Calculated properties

Calculations on LaFeC2 (Cc) with DFT (LDA) yield a mean density of states in a window of roughly ±0.2 eV centred on EF of 0.647 states/eV per atom and a maximum local spin moment of 0.000 μB.

As measured, unstrained Fe2O3 (hematite, R-3c) has a density of 5.2 g/cm³ (298 K). With DFT (r2SCAN), we obtain for post-perovskite iron sesquioxide (No. 63) ((001) in-plane biaxial strain of -1.6%) a length of lattice vector a of 2.788 Å, a lattice constant b of 9.253 Å, a unit-cell edge length c of 7.366 Å, a D_calc of 5.582 g cm⁻³, an average nearest-neighbor distance ⟨dNN⟩ of 1.987 Å and a d_min(Fe–first shell) of 1.986 Å.

With DFT (r2SCAN), we obtain for W3Ta5 (No. 123) a length of lattice vector a of 3.248 Å, a unit-cell edge length c of 13.03 Å, a D_calc of 17.59 g cm⁻³ and an average nearest-neighbor distance ⟨dNN⟩ of 2.783 Å.

With PET-OMAD-S (machine-learned potential), we obtain for Sc2AsSb (R-3m) an isotropic shear modulus μ (Hill approximation) of 40.89 GPa, a Hill Young's modulus EH of 104.2 GPa, an elastic constant C11 of 124.5 GPa, an elastic constant C12 of 41.54 GPa, an elastic constant C13 of 62.64 GPa and an elastic constant C33 of 112.3 GPa.

Calculations on LuLiCl4 (No. 88) with DFT (PBEsol) yield an onset of the high-absorption region (α ≥ 10/μm) of 5.073 eV, a R(589 nm) of 11.91 %, a 589 nm refractive index of 2.054, a k at 589 nm of 0.000, a 193 nm refractive index of 2.759 and a k at 193 nm of 1.069.

Calculations on VNbCs2S4 (No. 187) with DFT (PBEsol) yield a softest optical mode frequency at q = 0 (negative if unstable) of 46.49 cm^-1.

With DFT (PBEsol), we obtain for Zn6CuIr (No. 25) (remark: without LO-TO splitting) a highest Γ-point phonon frequency of 238 cm^-1.

Calculations on BaMoF6 (R-3) (+1.12% shear strain between [11-20] and [0001]) with DFT (r2SCAN) yield a net magnetic moment μ of 0.25 μB per atom.

With vdW-DF3-opt1, we obtain for chromium diarsenide (No. 187) an average volume per atom of 17.1 Å^3/atom.

Calculations on CaMgSi2P4 (I-4) with WC (remark: doubtful: it includes the strain energy of another functional's geometry) yield a ΔEf of -0.52 eV/atom.

In experiments on unstrained NaSbO3 (R-3), the volume is 12.92 Å³/atom (diffraction). Calculations on sodium metaantimonate (No. 63) (uniaxially strained by -1% along [010]) with DFT (PBEsol) yield an average volume per atom of 11.5 Å^3/atom.

Calculations on Sn4CuPd2Ni (No. 12) (uniaxially strained by +1.2% along [001]) with hybrid DFT (HSE06) yield a mean density of states in a window of roughly ±0.2 eV centred on EF of 0.326 states/eV per atom, a strain energy per atom of 0.492 meV atom⁻¹ and an axial stress under uniaxial loading (tensile positive) of 0.525 GPa.

Calculations on LuWO4 (Cmmm) with hybrid DFT (HSE06) yield a B0 of 204 GPa.

With hybrid DFT (HSE06), we obtain for InScS3 (No. 10) a D_calc of 2.954 g cm⁻³, an average nearest-neighbor distance ⟨dNN⟩ of 2.399 Å, a length of lattice vector a of 5.821 Å, a lattice constant b of 4.035 Å, a unit-cell edge length c of 12.26 Å and a lattice angle β of the conventional cell of 90.75 °.

Calculations on CuPt7 (No. 225) with rSCAN yield a calculated electronic band gap of 0.00 eV.

Calculations on Mg2Ti5 (No. 12) (+2.25% strain along the [010] axis, no transverse cell relaxation) with DFT (PBEsol) yield a mean density of states in a window of roughly ±0.2 eV centred on EF of 1.321 states/eV per atom, a strain energy per atom of 1.957 meV atom⁻¹ and an axial stress under uniaxial loading (tensile positive) of 2.589 GPa.